DFT results

* β-AlF₆K₃ (I4/m): PBE0 lattice constant a 13.404 Å, lattice constant c 8.640 Å
* scheelite-type IKO₄: B3LYP lattice constant a 5.859 Å, lattice constant c 12.874 Å; vs experiment: a = 5.75, c = 12.63 Å (tetragonal)
* Ti2Ag (I4/mmm): r2SCAN0 lattice constant a 2.938 Å, lattice constant c 11.766 Å; vs experiment: a = 2.95 Å (MoSi2 type (C11b))
* Co3Sn2S2 (R-3m): revPBE+D3 lattice constant a 5.280 Å, lattice constant c 12.927 Å; vs experiment: a = 5.368, c = 13.183 Å (shandite, single crystal, hexagonal setting, diffraction)
* CrB-type NiPr: r2SCANh lattice constant a 3.770 Å, lattice constant b 10.745 Å, lattice constant c 4.379 Å; vs experiment: a = 3.831, b = 10.543, c = 4.369 Å (diffraction, on the paper's own axes)
* FeSi-type ReSi: PBEsol lattice constant a 4.758 Å; vs experiment: a = 4.775 Å (FeSi type)
* Tl3CuNb2Se12 (P21/c): vdW-DF-cx lattice constant a 9.513 Å, lattice constant b 13.139 Å, lattice constant c 16.768 Å, cell angle β 117.89 degrees
* B33 HfPt (Cmcm): revPBE+D3 lattice constant a 3.319 Å, lattice constant b 10.247 Å, lattice constant c 4.291 Å